alpha-germanium(IV) nitride by r²SCAN -> shear modulus 99 GPa, modulus of elasticity in tension 253 GPa; vs experiment: Ge3N4 (Fd-3m): shear modulus = 188 GPa (laser ultrasonics)
Bi8IrO15 [P1] by r²SCAN -> shear modulus 24 GPa, modulus of elasticity in tension 61 GPa
copper(II) titanate [P-1] by r2SCAN+U -> shear modulus 63 GPa, modulus of elasticity in tension 163 GPa
Pb4OSe3 [Pm-3m] by r2SCAN+rVV10 -> shear modulus 30 GPa, modulus of elasticity in tension 76 GPa